formula & symmetry & case & functional & remark & result \\
\hline
NaLaCO4 & Pnma, #62 & - & r2SCAN+rVV10 & - & formation enthalpy -2.48 eV per atom \\
CaAgReO5 & P4/nmm & - & r²SCAN & - & formation enthalpy -1.90 eV per atom \\
Cu6Zn7Al4Se16 & I-43m, #217 & (210) slab & r²SCAN & perhaps lowered by a distortion & specific surface energy 0.59 J m-2 \\
RbIn2Te4 & P-1, #2 & - & r2SCAN+rVV10 & - & magnetic moment per atom 0.00 μ_B/atom \\
hafnium carbodiimide (Hf(CN2)2) & C2/c, #15 & - & r²SCAN & - & magnetic moment per atom 0.00 μ_B/atom \\
Li2CaMgAl2N4 & P-1, #2 & - & an estimate of Ce³⁺'s light (PBEsol ΔSCF and a learned potential's force constants, scaled to measurement) & - & est. Ce(III) 5d-to-4f transition energy in emission 1.62 eV \\
Co16Al15B & C2/m, #12 & - & r²SCAN & - & calculated density 6.34 g/cc; atomisation energy per atom 4.71 eV per atom; DOS(EF) 0.208 per eV per atom \\
Pd3Au3Zn2Al4 & P-3m1, #164 & (0001) slab & r²SCAN & - & specific surface energy 1.25 J m-2 \\
Lu4ZrN4 & C2/m, #12 & (001) slab & r²SCAN & - & E_vac − EF 3.29 eV \\
ThMn7Pt24 & Pm-3m, #221 & - & r²SCAN & - & calculated density 17.77 g/cc; energy above the lowest-energy combination of other phases 32 meV/atom; atomisation energy per atom 5.72 eV per atom; DOS(EF) 0.77 per eV per atom \\
Cs4Ga4TeSe7 & P1, #1 & - & r²SCAN & - & magnetic moment per atom 0.00 μ_B/atom \\
AgAuSc2O4 & P-6m2, #187 & N_O & the study of a defect in DD-RSH-CAM (with r2SCAN's lattice and size correction) & - & defect acceptor level above the VBM (DD-RSH-CAM) 0.83 eV; min(ET − EV, EC − ET) for the deepest defect level in DD-RSH-CAM 0.83 eV \\